Computed values

Calculations on KScTe2 [P6_3/mmc] with GW (G0W0 from HSE06) yield a calculated Eg of 2.08 eV.

With r²SCAN+rVV10, we obtain for CoI3 [C2/m] (+1.6% strain along [010], no Poisson relaxation) (remark: doubtful) a hole effective mass mh* harmonically averaged over directions of 1.359 m_e.

Calculations on BaSrAu2S2H2 [P4mm] with PET-MAD-S 1.6 (machine-learned potential) yield a formation energy from the elements of -0.78 eV per atom.

With HSEsol+SOC, we obtain for Na5PO4Te [P4/nmm] a CBM effective mass of 0.37 m_e.

With PET-OMat-S (machine-learned potential), we obtain for ordered Ge0.5Si0.5O2 [C222_1] (under biaxial strain of +0.5% in the (010) plane) an atomic volume of 15.5 Å³ per atom.

Measurements on unstrained Ag2GeS3 (Cmc21) find a band gap of 2.04 eV (powder, UV-vis diffuse reflectance). Calculations on Ag2GeS3 [Cmc2_1] (under biaxial strain of +0.8% in the (100) plane) with DFT (PBEsol) yield a calculated Eg of 0.35 eV.

Calculations on CsTlPdSe2 [Imm2] with TASK yield a CBM effective mass of 0.67 m_e.

Calculations on Mg3SSe2 [P3m1] with PET-OMAD-S (machine-learned potential) (remark: without LO-TO splitting) yield a maximum zone-center phonon frequency (no LO-TO splitting) of 361 1/cm.

With DFT (r2SCAN), we obtain for MgInMnCl6 [P312] a ρ of 3.144 g/cm^3, a mean nearest-neighbor separation of 2.536 Å, an a of 6.418 Å, a unit-cell edge length c of 6.023 Å and an average nearest-neighbor distance at the 6-coordinate Mn site of 2.509 Å.

Calculations on W2Fe3As [P6_3/mmc] (parallel magnetic moments) with PBEsol+SOC yield a net spin moment of 0.56 Bohr magnetons per atom.

With DFT (r2SCAN), we obtain for CrCu4 [P-1] (remark: not the ground state) a D(E) averaged from about 0.4 eV below to about 0.4 eV above EF of 0.443 states/eV per atom and a maximum site-projected spin moment of 3.230 μB.

With DFT (r2SCAN), we obtain for LuFeGe2 [Cmcm] an atomic volume of 17.2 Å³ per atom.

With SCAN, we obtain for C4O2Te4 [P2_1/c] a CBM effective mass of 1.89 m_e.

With hybrid DFT (HSE06), we obtain for SrPbZn2Cl8 [I-4] (on the lattice of SrCaZn2Cl8) an absorption edge at α = 10 μm⁻¹ of 5.675 eV, a reflectance R at λ = 589 nm of 9.869 %, an optical constant n at 589 nm of 1.916, an extinction coefficient κ (λ = 589 nm) of 0.000, an optical constant n at 193 nm of 2.387 and an extinction coefficient κ (λ = 193 nm) of 0.999.

With mBJ, we obtain for Rb3K2LiSb2 [R-3m] a CBM effective mass of 0.25 m_e.

With DFT (LDA), we obtain for PdRuSi2 [P4mm] (remark: without LO-TO splitting) a maximum zone-center phonon frequency (no LO-TO splitting) of 378 1/cm.